crystal & symmetry & case & experimental value & method & remark & atomic volume [Å3/atom] \\
\hline
Ba4Ti3O10 & Cmce & -0.75% uniaxial strain along [010] & - & rigid-ion Morse (force field) & doubtful & 13.8 \\
Ru5Cu3 & Im-3m & at 6 GPa & - & GGA-PBEsol & - & 12.6 \\
SnGeSi$_{10}$ & Cm & biaxially strained by -1% in the (100) plane & - & AM05 & - & 21.0 \\
Ti$_3$NbIrCu$_5$ & Amm2 & under 8 GPa pressure & - & vdW-DF-C09 & - & 13.2 \\
thallium hexachlorostannate & Fm$\bar{3}$m & biaxially strained by -3.6% in the (001) plane & unstrained Tl2SnCl6 (Fm-3m): volume = 27.53 Å³/atom (diffraction) & LDA & - & 23.3 \\
ScIn$_2$AlO$_6$ & Cm & - & - & SevenNet-0+D3(BJ) (machine-learned potential) & - & 12.0 \\
TiNbN$_2$ & C2/m & -0.75% [010] uniaxial strain & - & GGA-PBEsol & - & 9.9 \\
cubic CsSnI3 & Pm-3m & - & CsSnI3 (Pnma): volume = 43.59 Å³/atom (300 K, diffraction) & PBEsol+D3(BJ) & - & 43.6 \\
L12 La3In & Pm-3m & - & volume = 32.88 Å³/atom (diffraction) & r2SCAN+SOC & - & 32.7 \\
lanthanum oxytelluride & I4/mmm & - & volume = 22.26 Å³/atom (diffraction) & GGA-PBE & - & 22.6 \\
ordered InSe$_{0.875}$S$_{0.125}$ & Pm & - & - & rev-vdW-DF2 & - & 29.5 \\
SrAu5 & P6/mmm & - & volume = 21.10 Å³/atom (diffraction) & GGA-PBEsol & - & 20.7 \\
CoNi$_3$Si$_2$ & P$\bar{3}$m1 & - & - & GGA-PBE & - & 10.9 \\
Ba$_3$Fe$_2$TeO$_9$ & P6$_3$mc & - & - & PBE+U & - & 14.1 \\
CaPb$_2$Sb$_2$ & I4/mmm & under 4 GPa pressure & - & GGA-PBEsol & - & 29.1 \\
ilmenite-type magnesium metastannate & - & - & - & rigid-ion Morse (force field) & - & 11.5 \\
BaNaSi$_4$ & P2/m & - & - & GGA-PBEsol & - & 23.5 \\
LuGaSn & Imma & under 1.5 GPa pressure & - & MACE-MPA-0 (machine-learned potential) & - & 22.9 \\
ordered In$_{0.2}$Ga$_{0.2}$Al$_{0.6}$As & R3m & -0.75% biaxial strain in the (0001) plane & - & PET-MAD-S 1.6 (machine-learned potential) & - & 23.7 \\
Sm$_4$CoPd$_4$As$_5$ & Cmcm & - & - & GGA-PBE & - & 20.0 \\
KRbSn$_2$O$_3$ & R$\bar{3}$m & - & - & GGA-PBEsol & - & 22.1 \\
Sr$_3$NbHf$_2$O$_9$ & P4/mmm & - & - & SevenNet-l3i5 (machine-learned potential) & - & 14.0 \\
Cd3HgZn2Se6 & P3m1 & +1.5% biaxial strain in the (0001) plane & - & GGA-PBE & - & 28.2 \\
GeSiSb2O & Cc & +2% uniaxial strain along [001] & - & PET-OMat-S (machine-learned potential) & - & 26.1 \\